Computed values

Cd3ZnSe4 (cadmium zinc selenide) (Pm), under 2 GPa pressure | HSE06@PBE | computed energy band gap 1.66 eV
BiVTe4 (bismuth vanadium telluride) (P-6m2) | PBE+D3(BJ) | calculated density 7.894 g/cm^3 | avg. NN distance r_NN 2.923 Å | cell length a 3.626 Å | unit cell dimension c 14.23 Å | average V-site bond length (6 nearest neighbors) 2.702 Å
gamma-triphosphorus pentanitride, -3.6% (001) biaxial strain | HSE06@PBE | computed E_g^dir 4.555 eV
H2CoO2 (P-3m1), -0.5% (0001) biaxial strain | r²SCAN+rVV10 | magnetic moment 0.60 Bohr magnetons per atom
AlIn3PSb3 (R3m) | r2SCAN | G_Hill 26.90 GPa | VRH-averaged elastic modulus E 68.75 GPa | C11 92.80 GPa | C12 34.70 GPa | C13 27.69 GPa
rhombohedral LaAlO3 (R-3c) | PBE | cell length a 5.411 Å | unit cell dimension c 13.19 Å | calculated density 6.373 g/cm^3 | avg. NN distance r_NN 2.036 Å | shortest Al nearest-neighbor distance 1.922 Å; vs experiment: a = 3.79 Å (rhombohedrally distorted perovskite, pseudo-cubic cell), density = 6.51 g/cm³ (pseudocubic perovskite, single crystal, 298 K)
barium germanate (Amm2) | MACE-MPA-0 (machine-learned potential) | volume 14.8 Å³ per atom
intermetallic Ni3Cu3Sn2 (Amm2) | PBE | electronic density of states near the Fermi level (within about 0.2 eV) 0.543 states/eV per atom
Mn6AuAlC2 (manganese gold aluminum carbide) (P4/mmm) | AM05 | total DOS at the Fermi energy 0.772 states/eV per atom | spin polarization near E_F -2.80 % | largest local magnetic moment (spin contribution) 3.102 μB
Ge9Si (R3m), +2% [11-20] uniaxial strain | LDA | cell length a 3.963 Å | unit cell dimension c 48.26 Å | calculated density 5.112 g/cm^3 | avg. NN distance r_NN 2.417 Å | shortest Si–X distance (X in the first shell) 2.382 Å | maximum first-shell bond length around silicon 2.427 Å
Pb2SSe (Imma) | PBE | hole conductivity effective mass (directional harmonic mean) 0.128 m0 | E − E(Pmm2 ordering) -3.073 meV per atom
gallium-II (I-43d), +1% (111) biaxial strain | r2SCAN | volume 17.9 Å³ per atom; vs experiment: unstrained Ga (Cmcm): volume = 18.63 Å³/atom (220 K, diffraction)
LuAlSe3 (lutetium aluminum selenide) (C2/m) | MACE-MPA-0 (machine-learned potential) (remark: without LO-TO splitting) | maximum zone-center phonon frequency (no LO-TO splitting) 322 cm⁻¹
TiTa3Nb2C3 (titanium tantalum niobium carbide) (Cm) | PET-OMat-S (machine-learned potential) | G_Hill 97.27 GPa | VRH-averaged elastic modulus E 253.2 GPa | VRH Poisson's ratio 0.301 | polycrystalline longitudinal sound velocity 5.638 km s⁻¹ | transverse sound velocity v_t of the polycrystalline aggregate 3.006 km s⁻¹ | Debye temperature derived from elastic moduli 415.6 K
PbGeO4 (Cmmm) | PBE (remark: without LO-TO splitting) | maximum zone-center phonon frequency (no LO-TO splitting) 672 cm⁻¹
PbCaFeBiO6 (F-43m) | revTPSS | largest local magnetic moment (spin contribution) 2.468 μB
PbSi5 (lead silicide) (P3m1), +1.2% [0001] uniaxial strain | PBE | electronic density of states near the Fermi level (within about 0.2 eV) 0.162 states/eV per atom
gamma-magnesium hydride, +1% (001) biaxial strain | PBE | static dielectric constant κ 11.0
ScGe2SbTe5 (P3m1), -1.5% (0001) biaxial strain | rev-vdW-DF2 | cell length a 4.151 Å | unit cell dimension c 17.28 Å | calculated density 6.117 g/cm^3 | avg. NN distance r_NN 2.915 Å | shortest Te–X distance (X in the first shell) 2.872 Å | maximum first-shell bond length around tellurium 3.259 Å
InBTeF4 (F-43m), at the lattice parameters of InBSeF4 | LDA (remark: doubtful) | electronic density of states near the Fermi level (within about 0.2 eV) 0.060 states/eV per atom
Ga2Al3As5 (gallium aluminum arsenide) (I-4m2) | PBE | cell length a 4.063 Å | unit cell dimension c 28.63 Å | calculated density 4.181 g/cm^3 | avg. NN distance r_NN 2.483 Å
intermetallic YNi3 (Pm-3m) | AM05 | electronic density of states near the Fermi level (within about 0.2 eV) 0.978 states/eV per atom | mean carrier speed at the Fermi energy 2.243 10⁵ m/s | largest local magnetic moment (spin contribution) 0.194 μB; vs experiment: YNi3 (R-3m): ordered moment = 0.073 μB (for Ni, neutron diffraction)
LaIn3Si2 (lanthanum indium silicide) (P6/mmm) | PBE | electronic density of states near the Fermi level (within about 0.2 eV) 0.578 states/eV per atom
ZrSi5C6 (P3m1) | PBEsol | effective mass of electrons 0.84 m0